Computed values

SG4 run on Na3GaH6 in Fm-3m (remark: doubtful) finished: static ε_r = 27
DFT (PBEsol) run on In2BPAs2 in Imm2, (010) surface, 7.8 Å film finished: work function = 4.6 eV
hybrid DFT (HSE06) run on ScTl2BiS4 in P2/m, neutral S antisite on the Bi site (S_Bi), relative to the pure elements, supercell of 32 atoms (remark: doubtful: it includes the strain energy of another functional's geometry) finished: defect formation enthalpy ΔH_f = 3.0 eV
mTASK run on CdZn2STe2 in Cm finished: computed band gap E_g = 2.1 eV
HSE06+D3 run on Sb2STe2 in Pm, freestanding sheet, 1 layer thick finished: CBM effective mass = 0.14 m₀
HSE06+D3 run on LaPtI in P-3m1, sheet, 1 layer finished: electron affinity χ = 3.8 eV
DFT (r2SCAN) run on Mg3PdGa2Al3 in P-62m finished: atomic volume = 18 A^3/atom
DFT (PBEsol) run on Hg3S2Te in Cc, (010) surface, 6.5 Å film finished: computed band gap E_g = 0.9 eV
hybrid DFT (HSE06) run on KMgSbCl6 in P312 finished: polycrystalline shear modulus in the Voigt-Reuss-Hill approximation = 6.34 GPa, Hill-averaged Young's modulus = 16.77 GPa, C11 = 33.82 GPa, C12 = 20.09 GPa, C13 = 9.79 GPa, C33 = 14.72 GPa
DD-r2SCANH run on Cs5AuO2Se in P4/mmm, neutral Se antisite on the Au site (Se_Au), 36-atom host supercell (remark: doubtful: differences from other cells or methods may come from unequal k-meshes, smearings or other settings) finished: computed largest spacing between adjacent energy levels near the Fermi level = 2.416 eV, computed highest occupied to lowest unoccupied eigenvalue gap = 2.416 eV
DFT (PBEsol) run on delta′-Ti2N, (101) facet, t_film = 7.4 Å finished: D(E) averaged from about 0.2 eV below to about 0.2 eV above E_F = 0.956 states/eV per atom
DFT-LDA run on Y4PtZn2Al in R-3m, (11-20) facet, t_film = 12.4 Å finished: work function = 3.1 eV
TM run on Lu2SiO5 in P2_1/c, Ga incorporated on the Si sublattice (Ga_Si), substituted fraction x = 1/4 finished: cell spin magnetic moment = 1 Bohr magnetons, maximum site-projected spin moment = 0.432 Bohr magnetons
DFT (PBEsol) run on ErPt in Pnma finished: lattice parameter along the a axis = 7.009 Å, cell parameter along the b axis = 4.368 Å, lattice parameter c = 5.564 Å, D_calc = 14.13 g cm⁻³, mean nearest-neighbor separation = 2.842 Å, minimum nearest-neighbour distance = 2.816 Å; vs lab value: a = 6.906, b = 4.451, c = 5.509 Å (polycrystal, diffraction, on the paper's own axes)
HISS run on RhPt2Cu5 in I4/mmm finished: computed band gap E_g = 0.0 eV
hybrid DFT (HSE06) run on BiInSe3 in Pnma, (010) facet, t_film = 8.2 Å finished: ionization potential (IP) = 6.3 eV
DFT (r2SCAN) run on BaMgZnGa2 in I-4m2, (100) facet, t_film = 6.8 Å finished: surface formation energy = 0.9 J/m²
GAM run on Hf3PtCu2Zn3 in P-62m finished: D(E) averaged from about 0.2 eV below to about 0.2 eV above E_F = 0.952 states/eV per atom
TM run on K2Se5 in C2/m, (110) facet, t_film = 12.3 Å (remark: doubtful: it includes the strain energy of another functional's geometry) finished: surface formation energy = 0.2 J/m²
HSE06+D3(BJ) run on Bi5SbS2Te7 in Cm finished: computed band gap E_g = 1.0 eV
r2SCAN+rVV10 run on Rb2LiAlH6 in P-3m1, neutral Al antisite on the Li site (Al_Li), relative to the pure elements, supercell of 60 atoms finished: defect formation enthalpy ΔH_f = 3.4 eV
BEEF-vdW run on MgPdAuZn5 in C2/m (remark: doubtful: it includes the strain energy of another functional's geometry) finished: E_f = -0.2 eV/atom
DD-PBE0+SOC run on PbCd5S3Te3 in Cm finished: computed largest spacing between adjacent energy levels near the Fermi level = 1.509 eV, computed highest occupied to lowest unoccupied eigenvalue gap = 1.509 eV
DFT (PBEsol) run on MoMn2Ga in P4/mmm, (110) facet, t_film = 8.4 Å (remark: doubtful) finished: surface formation energy = 2.1 J/m²